Calculated properties

Compound	Space group	Case	Method	Remark	Highest optical phonon frequency at Γ [cm-1]	experiment
MoSi (molybdenum silicide)	Pm-3m, #221	-	DFT-LDA	without LO-TO splitting	290	-
CaAu2GeS4	I222, #23	-	PET-OMat-S (machine-learned potential)	without LO-TO splitting	357	-
GeBiTe2Se	C2, #5	-	DFT-LDA	without LO-TO splitting	294	-
BaAs2	P21/m	on the lattice of CaAs2	GGA-PBEsol	without LO-TO splitting	260	-
MoP (molybdenum phosphide)	Cmcm, #63	lattice parameters set to CrP values	HSE	without LO-TO splitting	631	unstrained MoP (P-6m2): highest zone-centre phonon 409 cm⁻¹ (single crystal, Raman at room temperature)
TiVCo2P2 (titanium vanadium cobalt phosphide)	P-4m2, #115	-	GGA-PBEsol	without LO-TO splitting	383	-
SrSb2HfO6	R3, #146	-	HSE	without LO-TO splitting	736	-
ZnZrO3 (zinc zirconium oxide)	R-3, #148	lattice parameters set to ZnTiO3 values	r²SCAN	without LO-TO splitting	766	-
ZrNbAs	I4/mmm	-1.6% biaxial strain in the (001) plane	PET-OMAD-S (machine-learned potential)	without LO-TO splitting	271	-
Cd6SSe2Te3	Pm, #6	-	r²SCAN	without LO-TO splitting	257	-
ScAlCO	P63mc	+0.8% uniaxial strain along [1-100]	r²SCAN	without LO-TO splitting	830	-
NbVCo2Sb2	P-4m2	-	GGA-PBEsol	without LO-TO splitting	257	-
YSc2InN (yttrium scandium indium nitride)	P4/mmm, #123	uniaxial [110] strain of +0.75%	PET-OMAD-S (machine-learned potential)	without LO-TO splitting	479	-
CuAuZnPbSe4	I-4	on the lattice of CuAuZnGeSe4	GGA-PBEsol	without LO-TO splitting	253	-
intermetallic InCu2Sn4	R-3m, #166	biaxially strained by +2% in the (11-20) plane	HSE	without LO-TO splitting	147	-
PdTe5 (palladium telluride)	P2/m, #10	-	r²SCAN	without LO-TO splitting	176	-
LiAg2Si (lithium silver silicide)	Fm-3m, #225	-	GGA-PBEsol	without LO-TO splitting	356	-
CaZn4Se4Te	Imm2	-	r²SCAN	without LO-TO splitting	278	-
K2AgIrH6	P-3m1	-	GGA-PBEsol	without LO-TO splitting	1975	-
Cs2SeI4	I4/mmm, #139	biaxially strained by +2.4% in the (001) plane	r²SCAN	without LO-TO splitting	136	-
Zn7S3SeTe3	R3m, #160	-	r²SCAN	without LO-TO splitting	328	-
InB3Sb2As2	Cm, #8	-	GGA-PBEsol	doubtful: differences from other cells or methods may come from unequal k-meshes, smearings or other settings; without LO-TO splitting	637	-
YMn2Ga2C	P4/mmm	-	HISS	without LO-TO splitting	533	-
ordered BaZn0.5Cd1.5Ge2	C222, #21	-	PET-MAD-S 1.6 (machine-learned potential)	without LO-TO splitting	200	-